Q: What does PBE0@PBE give for a two-dimensional crystal of MoS3SeW (remark: doubtful)?
A: The ionization potential is 6.4 eV.

Task: estimate the MACE-MPA-0+D3(BJ) (machine-learned potential) result for TaNb3Sb4 in Pmm2 (remark: without LO-TO splitting).
Answer: highest Γ-point phonon frequency 235 cm^-1

Q: What does DFT (LDA) give for Zr4AlN3 in P63/mmc (at 10 GPa)?
A: The V/N is 13 Å3/atom.

Q: What does PBEsol+D3 give for famatinite-type AlAs4Ga3 (+3% [100] uniaxial strain)?
A: The wavenumber of the lowest-lying optical phonon at the Brillouin zone centre (negative if imaginary) is 74.05 cm^-1.

Q: What does MACE-MPA-0 (machine-learned potential) give for tetragonal CaO6PbRu2 in P4/mmm, No. 123?
A: The C44 is 49.98 GPa, the ν_VRH is 0.379, the longitudinal sound velocity vl (polycrystalline) is 5.646 km/s, the transverse sound velocity vt of the polycrystalline aggregate is 2.495 km/s and the Debye characteristic temperature from elastic data is 361.0 K.

Task: estimate the DFT-PBE result for tetragonal tungsten trioxide in P-421m, No. 113.
Answer: V/N 14 Å3/atom
In experiments on WO3 (P21/c), the volume is 13.22 Å³/atom (diffraction).

Q: What does MACE-MPA-0 (machine-learned potential) give for LuSc2N3 in Immm (+2.4% uniaxial strain along [001], other dimensions held)?
A: The wavenumber of the lowest-lying optical phonon at the Brillouin zone centre (negative if imaginary) is 160.6 cm^-1.

Q: What does PET-OMAD-S (machine-learned potential) give for hexagonal CP2Pb2Sc2 in P-6m2, No. 187?
A: The V/N is 22 Å3/atom.

Q: What does rVV10 give for Ti2Ta3C5 in C2/m?
A: The theoretical Eg is 0.0 eV.

Task: estimate the rSCAN result for Mn2SeTe in P2/m (-3% uniaxial strain along [001]).
Answer: maximum local spin moment 4.247 μB

Q: What does DFT (r2SCAN) give for MoReS2Te2 in Imm2 (+1% biaxial strain in the (010) plane)?
A: The V/N is 22 Å3/atom.

Task: estimate the MACE-MPA-0 (machine-learned potential) result for WMo in Pmmm (-4.5% biaxial strain in the (100) plane).
Answer: V/N 15 Å3/atom